Calculations on B2Al5As5Sb2 [R3m] with DFT-HSE06 yield a calculated smallest direct gap of 1.510 eV.
With DFT-PBEsol, we obtain for trigonal LaLuO3 [P3m1, No. 156] (cell parameters taken from YLuO3) a calculated smallest direct gap of 4.341 eV. In experiments on LaLuO3 (Pnma), the optical gap is 5.6 eV (at an unstated temperature, on a single crystal).